trigonal HfSSe (P$\bar{3}$m1)
functional: rev-vdW-DF2
average volume per atom: 23.6 Å3/atom

monoclinic ordered TiSi$_{0.75}$Ge$_{0.25}$ (P2/m)
functional: PBEsol
average volume per atom: 14.6 Å3/atom

Hf2Ta2NbC5 (R-3m)
functional: PBEsol
average volume per atom: 11.4 Å3/atom

orthorhombic ordered PbHf$_{0.5}$Ti$_{0.5}$S$_3$ (Pmm2), P = 4 GPa
functional: PBE
average volume per atom: 23.0 Å3/atom

monoclinic HfZr$_2$N$_3$ (C2/m)
functional: r2SCAN
average volume per atom: 11.9 Å3/atom

tetragonal ordered Ge$_{2.5}$Si$_{0.5}$N$_4$ (I$\bar{4}$), +1.2% (001) biaxial strain
functional: PET-MAD-S 1.6 (machine-learned potential)
average volume per atom: 11.0 Å3/atom

SrSnO3 (Pm-3m), at 10 GPa
functional: PBE
average volume per atom: 13.3 Å3/atom
experiment: SrSnO3 (Pnma) at ambient pressure: volume 13.13 Å³/atom (diffraction)

HfSnO4 (P-4m2)
functional: MACE-MPA-0 (machine-learned potential)
average volume per atom: 11.5 Å3/atom

monoclinic Ti$_4$VCrC$_4$ (C2/m), -1.2% (001) biaxial strain
functional: LDA
average volume per atom: 10.4 Å3/atom

hexagonal ordered W$_{0.5}$Mo$_{0.5}$Te$_2$ (P$\bar{6}$m2), -0.5% (0001) biaxial strain
functional: LDA
average volume per atom: 23.6 Å3/atom

trigonal ordered ZnS$_{0.5}$Se$_{0.5}$ (P3m1), P = 3 GPa
functional: PBE
average volume per atom: 20.9 Å3/atom

monoclinic ordered PtNiGe$_{0.25}$Si$_{1.75}$ (Pm), -3.6% (001) biaxial strain
functional: PBE
average volume per atom: 13.4 Å3/atom

monoclinic ordered CdS$_{0.25}$Se$_{0.25}$Te$_{0.5}$ (Pm), P = 4 GPa
functional: MACE-MPA-0 (machine-learned potential)
average volume per atom: 29.8 Å3/atom

tetragonal ordered Hf$_{0.5}$Ti$_{0.5}$O$_2$ (I$\bar{4}$m2)
functional: PBE
average volume per atom: 12.9 Å3/atom

cubic HfTa$_2$ (Fd$\bar{3}$m)
functional: r2SCAN
average volume per atom: 19.8 Å3/atom

antiperovskite Fe$_3$GaN (Pm$\bar{3}$m), ferromagnetic (111) planes stacked antiferromagnetically
functional: PBE
average volume per atom: 10.9 Å3/atom